First-principles data

[DFT-PBEsol] Si2CGe (Pm), neutral Ge vacancy (site 3 of 3), 24-atom cell, from the pure elements: defect formation energy = 1.03 eV
[DFT-HSE06] Fe2O3 (R-3c), (0001) surface, 8.8 Å film: net moment = 0.80 μB per atom
[PBE+D3(BJ)] WSSe (P3m1), neutral S_Se center (site 4 of 4), pure-element reservoirs, 36-atom supercell: defect formation energy = -0.65 eV
[PBE+D3(BJ)] AgPb4 (Ccce): volume = 29.0 Å³ per atom
[DFT-PBEsol] ZnSiP2 (R3m), Ge substituting for P (next to 1 Si and 3 Zn), 1 in 14: density of states within about 0.4 eV of the Fermi level = 0.256 states/eV per atom
[DFT (LDA)] AlGa₂As₃ (P3m1), Fe_Ga center (site 1 of 2), substitution level 1/8 (remark: doubtful: it includes the strain energy of another functional's geometry): substitution energy = 2.22 eV
[DFT-PBEsol] Cu₂NbTi (P2/m): shortest distance between two atoms = 2.631 Å
[r²SCAN+D4] Sb2STe2 (P3m1), Se substituting for S (site 2 of 3), 1 in 9 (remark: doubtful: it includes the strain energy of another functional's geometry): substitution energy = -0.09 eV
[DFT-r2SCAN] ZrHfN (Pmn2₁), C_N center, with 25% carbon: density of states within about 0.4 eV of the Fermi level = 0.436 states/eV per atom
[DFT (LDA)] Ti₂ZrHfSi₈ (Cm), Ta_Ti center, substitution level 1/4: density of states within about 0.4 eV of the Fermi level = 0.338 states/eV per atom
[HSE06@PBE] AlGa₃P₃As (Cm): computed band gap = 2.10 eV
[WC] NiNbSi (F4̄3m), (110)-oriented surface, 6.0 Å thick film: density of states within about 0.2 eV of the Fermi level = 0.564 states/eV per atom
[PBE+D3(BJ)] WTaS₄ (Pmma), 2D sheet, 4-layer: mean distance to the nearest neighbour = 2.424 Å, height between the outermost atoms = 21.16 Å, mean spacing of the layers = 6.001 Å
[PET-OMat-S (machine-learned potential)] Ge5Si3 (R3m), B substituting for Si (site 1 of 3), 1 in 12: substitution energy = 0.87 eV
[PET-OMat-S (machine-learned potential)] HgK₂O₂ (I4/mmm): volume = 22.6 Å³ per atom [experiment: volume = 21.47 Å³/atom (diffraction)]
[DFT-PBEsol] CuNi, (112̄0) thin film, parent-cubic {110} orientation, with a thickness of about 7 Å: lattice constant a = 4.282 Å, lattice constant b = 4.313 Å, mean distance to the nearest neighbour = 2.394 Å, height between the outermost atoms = 6.136 Å